Simulation summary

MACE-MPA-0 (machine-learned potential) gives BaCaMg2Zn2 (Amm2) a ΔEf of -0.13 eV per atom.
Experimentally, CdTe (F-43m) has a hole mass of 0.72 mₑ (of the heavy hole). WC gives zinc-blende CdTe (F-43m) a hole conductivity effective mass (directional harmonic mean) of 0.131 m0.
DFT-r2SCAN gives PbTi2SnO6 (P4/mmm, No. 123) an atomic volume of 12.1 Å3/atom.
In experiments on unstrained CdS (P63mc), the transverse speed of sound is 1.79 km/s. In experiments on unstrained CdS (hexagonal, P63mc), the C33 is 93.61 GPa (single crystal, 298 K), the C44 is 15.04 GPa (single crystal, constant electric field) and the Poisson's ratio is 0.38 (polycrystal, 293 K). In experiments on unstrained CdS (hexagonal, point group 6mm, P63mc), the longitudinal speed of sound is 4500 m/s (single crystal, extensional mode). In experiments on unstrained CdS (wurtzite, P63mc), the Debye temperature is 215 K (calorimetric, low-temperature limit). DFT (LDA) gives CdS (P63mc) (on the lattice of CdSe) a c33 of 72.11 GPa, a c44 of 18.07 GPa, a Hill-averaged Poisson ratio of 0.260, an isotropic aggregate VP of 3.817 km/s, a polycrystalline transverse sound velocity of 2.173 km/s and a Debye characteristic temperature from elastic data of 238.1 K.
PET-OMat-S (machine-learned potential) predicts that Ni2PCl (P-4m2) has a ΔEf of -0.28 eV per atom.
Measurements on InP (F-43m) find a volume of 25.03 Å³/atom (diffraction). GFN1-xTB (tight binding) predicts that zinc-blende InP has an atomic volume of 26.7 Å3/atom.
DFT-PBE gives NbMoN2 (P-3m1, No. 164) a min. optical phonon freq. at Γ (imag. as negative) of 188.1 1/cm.
PET-MAD-S 1.6 (machine-learned potential) predicts that Ga2SbBr (P-6m2) (remark: doubtful: it includes the strain energy of another functional's geometry) has a ΔEf of -0.15 eV per atom.
In experiments on AgCl (Fm-3m) at ambient pressure, the volume is 21.33 Å³/atom (diffraction). DFT-PBEsol gives rock-salt AgCl (Fm-3m, No. 225) (at 4 GPa) an atomic volume of 19.0 Å3/atom.
DFT (LDA) gives BiSbS3 (R3m, No. 160) (at 8 GPa) an atomic volume of 20.0 Å3/atom.
HSE06@PBE predicts that Si5GeN8 (Cc, No. 9) (biaxial ε∥ = -1%, (001) plane) has a computed minimum vertical band gap of 6.076 eV.
DFT (LDA) gives LaScO3 (R-3c) (at 6 GPa) an electron effective mass of 1.01 m0.
MACE-MPA-0 (machine-learned potential) gives Ta3Ti2C5 (C2/m, No. 12) (-0.75% strain applied along the [010] axis) an atomic volume of 10.7 Å3/atom.
DFT-PBEsol gives LaTaO4 (P-4m2) a ΔEf of -3.02 eV per atom.
DFT-r2SCAN gives Pb3ZrTi2O9 (Cmmm, No. 65) a ΔEf of -2.61 eV per atom.
PET-OMat-S+D3(BJ) (machine-learned potential) predicts that CuPt-ordered In2PAs (remark: without LO-TO splitting) has a top zone-centre optical mode of 301 1/cm.